Simulation summary

According to SevenNet-l3i5 (machine-learned potential), Ge7 Ni7 Pd1 Si1 in Pm, No. 6 ((001)-plane biaxial strain: +1.6%) has a volume of 14 Å³/atom.
At the rev-vdW-DF2 level, I2 Pb1 in Cmce, No. 64 shows a volume of 43 Å³/atom. When I2 Pb1 (R-3m) is measured, the volume is 41.84 Å³/atom (diffraction).